Simulation summary

Experiment gives unstrained Al5C3N (alloy, P63/mmc) a band gap of 2.2 eV. At the HISS level, Al5C3N in #186 (+1% uniaxial strain along [11-20]) shows a calculated energy band gap of 1.92 eV.